Computed values

HSE06+D3 run on COS (space group R3m), at 1 GPa (remark: without LO-TO splitting) finished: highest Γ-point phonon frequency = 2098 cm⁻¹ [experimental value: COS (R3m): highest zone-centre phonon 2004 cm⁻¹ (film, 65 K, infrared transmission at normal incidence)]
DFT-PBEsol run on CrIr3 (space group Pm-3m) finished: elastic stiffness c12 = 230.5 GPa, elastic stiffness c44 = 288.2 GPa, maximum spin magnetic moment on a single atom = 1.636 Bohr magnetons, VRH Poisson's ratio = 0.223, speed of sound (longitudinal, polycrystalline) = 5.868 km s⁻¹, shear sound speed (polycrystalline) = 3.505 km s⁻¹